BeOsSi [P3112, no. 151], (0001) surface plane by r2SCAN => work function φ 4.9 eV
GaMn4B4 [Immm, no. 71], (010) surface plane by r2SCAN => work function φ 4.8 eV
NiPb2F6 [I4/mmm, no. 139] by r2SCAN+U => mass density 7.99 g cm⁻³, energy above the convex hull of competing phases 10 meV atom⁻¹
orthorhombic lanthanum tantalate by r2SCAN, harmonic => frequency of the lowest-lying optic mode at the Brillouin-zone centre (r²SCAN, imaginary taken as negative) 54 cm^-1, highest Γ-point phonon frequency without LO-TO splitting (r2SCAN) 828 cm^-1, lowest phonon frequency at cell-doubling wave vectors from r2SCAN (negative values denote imaginary modes) -23 cm^-1, frequency of the most unstable phonon mode from r2SCAN (negative, or 0 if all modes are stable) -23 cm^-1, maximum phonon frequency (r2SCAN) 901 cm^-1 [expt.: LaTaO4 (P21/c): highest zone-centre phonon = 832 cm⁻¹ (polycrystal, 97.5% dense, infrared reflectivity fit)]
Au2Pt2IrRu2 [I4/mmm, no. 139] by r2SCAN => mass density 18.37 g cm⁻³, energy above the convex hull of competing phases 54 meV atom⁻¹, crystal binding energy relative to isolated atoms 5.40 eV/atom, density of states at the Fermi level 0.94 per eV per atom
ordered Cu2Te2.5S0.5 [Pmmn, no. 59], (011) surface plane by r2SCAN => specific surface energy 0.2 J/m^2
CrZn3N4 [Pmn21, no. 31] by HSE06 => V/N 11 Å^3/atom
Ru4Ge3 [I-43d], (310) surface by r2SCAN (remark: perhaps lowered by a distortion) => specific surface energy 0.9 J/m^2